Simulation summary

AuAlS2 (space group R3m) was studied in PET-OMat-S (machine-learned potential), where its B0 equals 34 GPa.
Within PET-OMAD-S (machine-learned potential), CsAu3NI (space group P3m1) is found to have a B0 of 15 GPa.
Nb5MoN6 (space group P-6m2) was studied in MACE-MPA-0 (machine-learned potential), where its B0 equals 411 GPa.
Within GFN1-xTB (tight binding), SiSn (space group F-43m) is found to have a B0 of 64 GPa.
Zn2HgSeTe2 (space group I-4m2) was studied in GGA-PBEsol, where its B0 equals 51 GPa.
Al4PN3 (space group P-43m) was studied in GGA-PBE, where its B0 equals 149 GPa.
ScSbSe2Te (space group R3m) was studied in SevenNet-0+D3(BJ) (machine-learned potential), where its B0 equals 42 GPa.
YAl3O6 (space group R3) was studied in PET-OMat-S (machine-learned potential), where its B0 equals 183 GPa.
Within MACE-MPA-0 (machine-learned potential), AlGaP2 (space group P3m1) is found to have a B0 of 87 GPa.
Experimentally, AlAs (zincblende, F-43m) has a bulk modulus of 77 GPa. Within GFN1-xTB (tight binding), rock-salt AlAs (space group Fm-3m) is found to have a B0 of 91 GPa.
Zr3Sn3N8 (space group R-3m) was studied in SevenNet-0 (machine-learned potential), where its B0 equals 186 GPa.
In the lab, KH (Fm-3m) shows a bulk modulus of 15.6 GPa (powder, high-pressure X-ray diffraction). Within PET-OMAD-S (machine-learned potential), KH (space group Fm-3m) is found to have a B0 of 14 GPa.